* SrAl2SnO6 (R32): optB88-vdW volume 10.8 Å³/atom
* Mg2Zn3O5 (R3m), at 3 GPa: rigid-ion Morse (force field) volume 11.6 Å³/atom
* FeNi2ZnAl2 (Pm, monoclinic), +2% strain applied along the [001] axis: PET-OMat-S (machine-learned potential) volume 12.0 Å³/atom
* NaCl-type hafnium carbide, +1% strain applied along the [001] axis: PBEsol volume 12.3 Å³/atom
* CdZnF4, 2D form: rSCAN electron affinity 4.49 eV
* NbSnSe2Te2 (P2/m, monoclinic), ε_biax = -1.5% in the (001) plane: PBE+D3(BJ) longest distance from Te to its first shell of neighbours 2.978 Å, strain normal to the (001) plane 0.796 %
* GeSiO4 (P63, hexagonal), pressure: 12 GPa: PBEsol mean electron mass 0.73 m_e
* quartz (silica) (P3221, trigonal): r2SCAN+D3(BJ) calculated smallest direct gap 6.956 eV; vs expt.: SiO2 (P42/mnm): optical gap 8.75 eV (single crystal, 290 K, optical absorption threshold)